DFT results

| Formula | Space group | System | Theory | Remark | Result | measured |
|---|---|---|---|---|---|---|
| 4H-ZnS | P63mc | I substituting for S (site 2 of 2), 1 in 16 | r2SCAN+rVV10 | doubtful: the cell, or its vacuum, may be too small for this result | calculated widest gap near the Fermi level 1.883 eV | undoped ZnS (4H, P63mc): band gap 3.85 eV |
| MnCo2Ge | Fm-3m | Ga substituting for Mn, 1 in 8 | r2SCAN | - | density of states within about 0.4 eV of the Fermi level 0.401 states/eV per atom; net spin moment of the cell 36.42 μB; largest spin moment on one atom 3.289 μB | - |
| CdHgZnTe3 | P3m1 | Ga substituting for Cd (site 2 of 2), 1 in 8 | r2SCAN | doubtful: the moment doesn't fit the electron count, so bands are partly filled on this k-mesh | net spin moment of the cell 0.556 μB; largest spin moment on one atom 0.120 μB | - |
| Ga4NP2As(010) | Cm | 3.7-Å-thick slab | HSE06 | - | calculated band gap 3.1 eV | - |
| Hf5Ru4Zn | P4/mmm | neutral Hf-site vacancy (site 1 of 3), 40-site supercell | r2SCAN | - | mean outward shift of the defect site's first shell of neighbours 0.030 Å; largest shift of a host atom 0.188 Å | - |
| IrPTe(100) | Pmn21 | 9.6-Å-thick slab | r2SCAN | - | surface energy 1.4 J/m² | - |
| Ti2MoGe6 | C222 | (001) surface, 20.1 Å film | HSE12 | - | calculated band gap 0.0 eV | - |
| SrPtAs | P-6m2 | (11-20) surface, 4.3 Å film | PBEsol | - | work function 3.5 eV | - |
| cobalt(II) telluride (CoTe) | P4/nmm | two-dimensional (2D) nanosheet, 3L | PBEsol+DMFT | - | calculated band gap 0.0 eV | - |
| SrRh2Ga2 | I4/mmm | neutral Sr-site vacancy, 25-atom cell, μi = μi(pure element) | PET-OMat-S (machine-learned potential) | - | defect formation energy 3.5 eV | - |
| ordered Sc0.2Al0.8N | I-4m2 | - | LDA | - | calculated widest gap near the Fermi level 2.498 eV; calculated gap between filled and empty levels 2.498 eV | Sc0.2Al0.8N (wurtzite, P63mc): band gap 5.4 eV (film, optical absorption) |
| Ca2Zn3Al(10-10) | P63/mmc | 4.8-Å-thick slab | LDA | doubtful: it includes the strain energy of another functional's geometry | surface energy 1.3 J/m² | - |
| Ce2InGe2 | P4/mbm | - | r2SCAN | - | density of states within about 0.4 eV of the Fermi level 0.961 states/eV per atom; spin polarisation near the Fermi level 49.90 %; largest spin moment on one atom 0.899 μB | - |
| Ba2Pt8As | Cm | La replacing Ba, 1-in-6 replacement | mBEEF | doubtful: it includes the strain energy of another functional's geometry | substitution energy -1.8 eV | - |
| Sr2LaNbN4 | Pmn21 | neutral N-site vacancy (site 1 of 3), 32-atom cell, μi = μi(pure element) | PET-OMat-S (machine-learned potential) | - | defect formation energy 3.2 eV | - |
| MgPt6Pd | Fm-3m | neutral Pd-site vacancy, 32-atom cell, μi = μi(pure element) | PET-OMAD-S (machine-learned potential) | - | defect formation energy 1.5 eV | - |
| SrPdIn4 | P21/m | - | r2SCAN+rVV10 | - | density of states within about 0.4 eV of the Fermi level 0.367 states/eV per atom | - |
| ordered Ta0.25Nb1.75N | P3m1 | O replacing N (site 2 of 4), 1-in-16 replacement | SevenNet-0 (machine-learned potential) | - | substitution energy 0.0 eV | - |
| Sr3Pd6Sn3As2P | Fmm2 | - | PBEsol+DMFT | - | largest lasting moment of a d shell in the paramagnet 0.020 μB; largest instantaneous moment of a d shell 0.673 μB; mass enhancement of the quasiparticles 1.012 | - |
| LaTlI | - | Ra replacing La in a sheet, 1-in-8 replacement | HSE06 | doubtful | calculated widest gap near the Fermi level 0.490 eV; net spin moment of the cell 0.500 μB; largest spin moment on one atom 0.034 μB | - |
| NiAl6 | R-3 | neutral Al vacancy, 63-atom cell, Ni-rich | PBEsol | - | defect formation energy 0.6 eV | - |
| AgCuIn2Se4(100) | I-42m | 8.9-Å-thick slab | HSE06 | - | electron affinity 5.1 eV | - |
| Ag4Zn3 | Cmmm | neutral Ag vacancy (15-fold site), 28-atom cell | OFR2 | - | density of states within about 0.4 eV of the Fermi level 0.321 states/eV per atom | - |
| Sr2AuBi | - | (110) thin film, ca. 8 Å thick, outermost bismuth exchanged for arsenic | HSE06 | - | ionization potential 3.0 eV | - |